Calculated properties

| Crystal | Space group | Case | Method | Remark | Result | experiment |
|---|---|---|---|---|---|---|
| ordered Ga0.6Al0.4P0.8Sb0.2 | R3m | - | r2SCAN meta-GGA | - | ΔE_f -0.50 eV atom⁻¹ | - |
| RuZr2Ge2 | P4/mbm | - | r2SCAN meta-GGA | - | unit-cell parameter a 6.474 Å; cell parameter along the c axis 4.168 Å; theoretical density 8.151 g cm⁻³; average nearest-neighbour interatomic distance 2.590 Å; smallest first-neighbour distance of zirconium 2.711 Å; maximum first-shell Zr–neighbour separation r_max 3.388 Å | - |
| AuAg3C4N4S4 | P1 | - | DFT (PBEsol) | - | V/N 17.8 A^3/atom | - |
| Y2GaN3 | Amm2 | - | PET-MAD-S 1.6 (machine-learned potential) | without LO-TO splitting | top zone-centre optical mode 704 cm-1 | - |
| Mn3Si | Fm-3m | -0.5% uniaxial strain along [111] | MACE-MPA-0 (machine-learned potential) | - | elastic strain energy 0.253 meV atom⁻¹; tension-positive uniaxial stress -1.500 GPa | - |
| B2 UAs | - | - | rVV10 | - | elastic stiffness constant C12 54.79 GPa; elastic stiffness constant C44 17.03 GPa; maximum local spin moment 2.423 Bohr magnetons; Poisson's ratio (Hill) 0.361; longitudinal sound speed in the polycrystalline material 3.362 km/s; speed of sound (shear waves, polycrystal) 1.566 km/s | UAs (NaCl type, Fm-3m): ordered moment 2.24 μB (for U, extrapolated to 0 K, neutron diffraction) |
| CS14 | R-3m | at a pressure of 0.5 GPa | TASK | - | m_h* (harmonic average over directions) 2.162 mₑ | - |
| Mn2CoSi | F-43m | - | DFT (PBEsol) | - | V/N 10.7 A^3/atom | - |
| Cr2Pd3Pt5 | Pm | spins ferromagnetic | PBEsol+SOC | - | magnetic moment 0.27 μB per atom | - |
| Al2HgNi3 | P4/mmm | - | PET-OMat-S (machine-learned potential) | - | V/N 13.2 A^3/atom | - |
| K5H4F | R-3m | - | vdW-DF3-opt2 | - | ΔE_f -0.81 eV atom⁻¹ | - |
| Hf3Pt2NiGe3 | P3m1 | - | r2SCAN-L | - | calculated energy gap 0.76 eV | - |
| ZnTiGa2 | P4/mmm | - | PET-MAD-S 1.6 (machine-learned potential) | - | elastic stiffness constant C44 47.84 GPa; Poisson's ratio (Hill) 0.266; longitudinal sound speed in the polycrystalline material 4.694 km/s; speed of sound (shear waves, polycrystal) 2.651 km/s; elastic Debye temperature θ_D 356.4 K | - |
| HfRh | P4/mmm | - | DFT (PBEsol) | - | theoretical density 13.91 g cm⁻³; average nearest-neighbour interatomic distance 2.795 Å; unit-cell parameter a 3.194 Å; cell parameter along the c axis 3.292 Å; mean Hf-site bond distance (CN = 12) 2.928 Å | - |
| LiNCO | Pm | - | GW (G0W0@HSE06) | - | strong-absorption onset (α = 10 μm⁻¹) 8.276 eV; 589 nm reflectivity 6.570 %; refractive index at 589 nm 1.689; Im(ñ) at 589 nm 0.000; refractive index at 193 nm 1.929; Im(ñ) at 193 nm 0.000 | - |
| Na2FeC5N6H4O3 | Pnnm | (001) plane strained biaxially by -1% | r2SCAN meta-GGA | - | V/N 13.2 A^3/atom | unstrained Na2FeC5N6H4O3 (Pnnm): volume 13.42 Å³/atom (11 K, diffraction) |
| Ag5Zn3La2 | C2 | - | MACE-MPA-0 (machine-learned potential) | - | V/N 22.1 A^3/atom | - |
| PtCoRh6 | Cmmm | - | r2SCAN meta-GGA | - | V/N 13.7 A^3/atom | - |
| GaAgS2 | P3m1 | - | MACE-MPA-0 (machine-learned potential) | - | ΔE_f -0.37 eV atom⁻¹ | GaAgS2 (I-42d): formation enthalpy -302.8 kJ/mol (298 K, EMF) |
| ordered KInI0.5Br2.5 | P1 | - | r2SCAN meta-GGA | - | calculated minimum direct band gap 1.865 eV | - |
| Zr5HfN5 | C2/m | - | LAK | doubtful: it includes the strain energy of another functional's geometry | ΔE_f -1.69 eV atom⁻¹ | - |
| W7Ta | Cmmm | - | GFN1-xTB (tight binding) | - | G_Hill 157.7 GPa; VRH-averaged elastic modulus E 407.5 GPa; energy difference ΔE with respect to the Immm phase -137.5 meV atom⁻¹; Poisson's ratio (Hill) 0.293; longitudinal sound speed in the polycrystalline material 5.409 km/s; speed of sound (shear waves, polycrystal) 2.929 km/s | - |
| WTaAs2 | Imm2 | - | MACE-MPA-0 (machine-learned potential) | - | V/N 16.6 A^3/atom | - |
| Mn3Se4 | Fd-3m | - | DFT (PBEsol) | - | ΔE_f -0.37 eV atom⁻¹ | - |
| Cd3SbI3 | Pm | - | PET-OMat-S (machine-learned potential) | - | lowest zone-centre optic mode frequency (negative when imaginary) 21.07 cm-1 | - |
| HgZn3MnZr | R3m | [0001] axis strained by +2.4%, remaining dimensions unchanged | r2SCAN meta-GGA | doubtful | elastic strain energy 3.541 meV atom⁻¹; tension-positive uniaxial stress 2.417 GPa | - |
| AlCuFe | P4/nmm | spin spiral, turn angle 90° | WC | - | maximum local spin moment 1.621 Bohr magnetons; ΔE vs. the FM-start solution 163.9 meV per Fe atom | - |
| Nb3AlN2 | P63/mmc | -3% biaxial strain in the (0001) plane | HISS | - | V/N 12.6 A^3/atom | - |
| GaScN2 | P-3m1 | - | rev-vdW-DF2 | - | elastic stiffness constant C33 262.0 GPa; elastic stiffness constant C44 127.5 GPa; Poisson's ratio (Hill) 0.317; longitudinal sound speed in the polycrystalline material 7.357 km/s; speed of sound (shear waves, polycrystal) 3.808 km/s; elastic Debye temperature θ_D 549.9 K | - |
| C14H14N4O4 | P-1 | - | HSE06+D3(BJ) | - | calculated energy gap 3.15 eV | - |
| Ba3GeAlSn2 | Imm2 | - | HISS | - | calculated energy gap 0.00 eV | - |
| Ta12Os3Ir | I4/mmm | - | MACE-MPA-0 (machine-learned potential) | - | elastic stiffness constant C44 98.58 GPa; Poisson's ratio (Hill) 0.359; longitudinal sound speed in the polycrystalline material 4.806 km/s; speed of sound (shear waves, polycrystal) 2.254 km/s; elastic Debye temperature θ_D 292.7 K | - |